[PBEsol] titanium diantimonide(1 0 1) slab (I4/mcm), film 8.7 angstroms in thickness: E_vac − EF = 4.16 eV
[r²SCAN] Ru3Pt (Imm2), neutral Ru_Pt, Ru-rich limit, 36-atom supercell: defect formation enthalpy ΔHf = -0.24 eV
[RPBE] Zn3SeTe2(11-20) slab (P3m1), film 4.2 angstroms in thickness: E_vac − E_CBM = 2.54 eV
[LDA] thallium monoselenide(1 0 1) slab (I4/mcm), film 5.2 angstroms in thickness: theoretical minimum direct band gap = 0.820 eV [lab value: bulk TlSe (I4/mcm): smallest direct gap = 0.99 eV (in the basal plane, polarised optical measurement)]